Calculated properties

GGA-PBEsol run on ScCuSn (space group Pnma) finished: average volume per atom = 18.5 Å^3/atom
r²SCAN run on PuCo3 (space group C2/m) finished: average volume per atom = 14.3 Å^3/atom
r²SCAN run on Ac1 Al1 Si1 (space group P6̄m2) finished: average volume per atom = 25.2 Å^3/atom
r2SCAN+rVV10 run on As1 Cl5 Mg4 (space group Cmmm) finished: average volume per atom = 21.2 Å^3/atom
r²SCAN run on La2 Pb1 Pt2 (space group P4/mbm) finished: average volume per atom = 25.3 Å^3/atom
r2SCAN+rVV10 run on Ba1 Mg1 Pt1 (space group P4/nmm) finished: average volume per atom = 26.5 Å^3/atom
r²SCAN run on ZrTa4C5 (space group I4/m) finished: average volume per atom = 11.4 Å^3/atom
r2SCAN+rVV10 run on K1 O4 Ti1 Y1 (space group P4̄2₁m) finished: average volume per atom = 13.3 Å^3/atom
r²SCAN run on As1 Ge1 Nb1 (space group P4/nmm) finished: average volume per atom = 17.0 Å^3/atom
PBE0 run on alpha-distrontium divanadate (space group P1̄) finished: average volume per atom = 14.8 Å^3/atom [experiment: Sr2V2O7 (P41): volume 14.50 Å³/atom (diffraction)]
r²SCAN run on Ho1 Ni1 Sb2 (space group P4/nmm) finished: average volume per atom = 21.9 Å^3/atom
r²SCAN run on As1 Ba1 Ni1 (space group Cmce) finished: average volume per atom = 24.4 Å^3/atom
r2SCAN+rVV10 run on tetragonal caesium azide finished: average volume per atom = 21.0 Å^3/atom
r²SCAN run on Cl1 O4 W1 Y1 (space group C2/m) finished: average volume per atom = 17.4 Å^3/atom
r²SCAN run on As1 Sb1 U1 (space group P4/nmm) finished: average volume per atom = 24.9 Å^3/atom [experiment: volume 24.32 Å³/atom (diffraction)]
r²SCAN run on Al5 Bi1 Mn4 (space group P4/nmm) finished: average volume per atom = 16.5 Å^3/atom